Calculated properties

pyrite-type ruthenium diselenide by r²SCAN+D3 => lattice constant a 5.943 Å; vs experimental value: a = 5.92 Å (C2 (pyrite type))
gamma-copper(I) iodide in F-43m by r²SCAN0 => c33 51.1 GPa, c44 21.1 GPa, c66 21.1 GPa; vs experimental value: C44 18.2 GPa (sphalerite)
tetragonal barium tungstate by DFT-HSE06 => compression modulus 59 GPa; vs experimental value: bulk modulus 52 GPa (scheelite, 300 K, powder x-ray diffraction under pressure)
NbBr₅ (niobium pentabromide) in P-1 by r²SCAN+D4 => formation energy per atom -1.02 eV atom⁻¹; vs experimental value: NbBr5 (phase not stated): formation enthalpy -556.4 kJ/mol (298 K)
In(OH)₃ (indium hydroxide) in R-3 by DFT-PBE => volume 9.3 A^3/atom
B2 OsTi by r²SCAN, corrected for spin-orbit coupling => formation energy per atom -0.80 eV atom⁻¹
wolframite-type indium tantalate by r²SCAN0 => calculated Eg^dir 6.78 eV
K2S in Fm-3m by rVV10 => volume 33.5 A^3/atom; vs experimental value: volume 33.65 Å³/atom (diffraction)